DFT results

Task: estimate the LAK result for YCdRbCl<sub>6</sub> (space group P312).
Answer: CBM effective mass 0.67 m_e

Task: estimate the r²SCAN+rVV10 result for Co<sub>3</sub>TaTi<sub>4</sub> (space group P4/mmm) (uniaxial strain ε = -0.8% along [110]).
Answer: atomic volume 14 Å³ per atom

Task: estimate the r²SCAN result for ordered Cd<sub>0.5</sub>Hg<sub>0.5</sub>S (space group R3m) (at a pressure of 3 GPa).
Answer: lowest q = 0 optical phonon frequency ν<sub>opt</sub> (minus sign if imaginary) 15.63 cm⁻¹

Task: estimate the r²SCAN result for PbMgF<sub>6</sub> (space group R-3).
Answer: theoretical VBM–CBM gap 4.0 eV

Q: What does DD-PBE0 give for PTaO<sub>4</sub> (space group Cm)?
A: The theoretical VBM–CBM gap is 3.4 eV.

Task: estimate the r²SCAN result for fcc iridium (ε<sub>biax</sub> = -1.6% in the (111) plane).
Answer: atomic volume 14 Å³ per atom
Measurements on unstrained Ir (Fm-3m) find a volume of 14.15 Å³/atom (diffraction).

Q: What does HSE06 give for γ-yttrium disilicate?
A: The theoretical VBM–CBM gap is 6.7 eV.

Task: estimate the PET-OMat-S (machine-learned potential) result for PtCa<sub>2</sub>YBa (space group P4/mmm).
Answer: lowest q = 0 optical phonon frequency ν<sub>opt</sub> (minus sign if imaginary) 41.29 cm⁻¹

Task: estimate the r²SCAN result for In<sub>2</sub>SnGeN<sub>4</sub> (space group I-42m).
Answer: lowest q = 0 optical phonon frequency ν<sub>opt</sub> (minus sign if imaginary) 72.58 cm⁻¹

Q: What does r²SCAN give for ScGa<sub>5</sub>InP<sub>7</sub> (space group R3m)?
A: The lowest q = 0 optical phonon frequency ν<sub>opt</sub> (minus sign if imaginary) is 26.02 cm⁻¹.

Q: What does PBEsol give for ZnMg<sub>5</sub>Te<sub>6</sub> (space group P-31m) (uniaxial strain ε = +1% along [0001]) (remark: without LO-TO splitting)?
A: The ω<sub>max</sub>(Γ) is 284 cm⁻¹.

Task: estimate the PBEsol result for Y2LuAlO (space group P4/mmm) (at 5 GPa).
Answer: atomic volume 19 Å³ per atom

Task: estimate the EAM (force field) result for Pt3Au2Cu (space group P-3m1).
Answer: atomic volume 15 Å³ per atom

Task: estimate the r²SCAN result for Hf<sub>2</sub>CS MAX phase.
Answer: formation energy -1.5 eV per atom

Task: estimate the r²SCAN result for Al<sub>3</sub>GaSbAs<sub>3</sub> (space group R3m) ([1-100] axis strained by -3.6%, remaining dimensions unchanged).
Answer: theoretical minimum direct band gap 1.076 eV

Q: What does OFR2 give for BeZn3Te4 (space group P-4m2) (+1.2% biaxial strain in the (100) plane)?
A: The elastic strain energy is 2.875 meV per atom and the average in-plane normal stress (+ tensile, − compressive) is 1.274 GPa.

Q: What does LDA give for Pt<sub>3</sub>Ir<sub>6</sub>ZrHf<sub>2</sub> (space group C2/m) (ε<sub>biax</sub> = +0.75% in the (001) plane)?
A: The theoretical VBM–CBM gap is 0.0 eV.

Task: estimate the r²SCAN result for PbAgRbF<sub>6</sub> (space group P312) (fixed CsAgPbF<sub>6</sub> cell).
Answer: static relative permittivity 6

Task: estimate the PBEsol result for HgSiSe (space group Pmn21).
Answer: atomic volume 22 Å³ per atom

Task: estimate the PBEsol result for Rh<sub>6</sub>Y<sub>2</sub>BC (space group Fm-3m).
Answer: density of electronic states g(E) within roughly 0.2 eV on either side of the Fermi level 0.562 states/eV per atom, polycrystalline shear modulus in the Voigt-Reuss-Hill approximation 89.24 GPa, Hill Young's modulus E<sub>H</sub> 234.6 GPa, elastic constant C<sub>11</sub> 371.0 GPa, elastic constant C<sub>12</sub> 130.8 GPa and elastic constant C<sub>44</sub> 73.03 GPa

Q: What does MACE-MPA-0 (machine-learned potential) give for V2ZrN (space group Cmmm)?
A: The atomic volume is 14 Å³ per atom.

Q: What does r²SCAN give for In<sub>2</sub>Pd<sub>3</sub>Au (space group Amm2)?
A: The electron-phonon interaction constant lambda is 0.285 and the electronic mean free path ℓ at 300 K is 13.92 nm.

Task: estimate the r²SCAN result for InAl7As5P3 (space group R3m).
Answer: lowest q = 0 optical phonon frequency ν<sub>opt</sub> (minus sign if imaginary) 34.75 cm⁻¹

Q: What does HISS give for MgZn2Te3 (space group Imm2)?
A: The theoretical VBM–CBM gap is 2.9 eV.

Task: estimate the r²SCAN result for LiSnBr3 (space group P21/m) (+1.12% shear strain between [100] and [010]).
Answer: elastic strain energy 0.012 meV per atom and shearing stress (τ) 0.012 GPa

Task: estimate the r²SCAN result for MnCrCaP<sub>2</sub> (space group I-4m2) (remark: doubtful: it relaxed to a cell whose proportions differ from the given one's by over 8%).
Answer: net magnetic moment μ 0.9 μ_B/atom

Q: What does BLYP+U give for FeAsO4 (space group I41md) (remark: doubtful: the gap is so narrow that the bands may be crossed or inverted)?
A: The theoretical VBM–CBM gap is 0.1 eV.

Q: What does r²SCAN give for ordered CaSe<sub>0.5</sub>Te<sub>0.5</sub> (space group P-6m2) (remark: without LO-TO splitting)?
A: The ω<sub>max</sub>(Γ) is 221 cm⁻¹.

Task: estimate the BEEF-vdW result for PdLaP (space group I4<sub>1</sub>md).
Answer: lowest q = 0 optical phonon frequency ν<sub>opt</sub> (minus sign if imaginary) 60.43 cm⁻¹

Task: estimate the r²SCAN result for PbAg<sub>2</sub>Se<sub>2</sub>O<sub>8</sub> (space group R-3m).
Answer: atomic volume 14 Å³ per atom

Task: estimate the HISS result for ordered Mo<sub>2</sub>Si<sub>0.5</sub>Ge<sub>0.5</sub> (space group I422).
Answer: theoretical VBM–CBM gap 0.0 eV

Q: What does HSE06 give for VK<sub>2</sub>Br<sub>3</sub>F (space group Immm) (fixed K<sub>2</sub>VCl<sub>3</sub>F cell)?
A: The lowest q = 0 optical phonon frequency ν<sub>opt</sub> (minus sign if imaginary) is 43.74 cm⁻¹.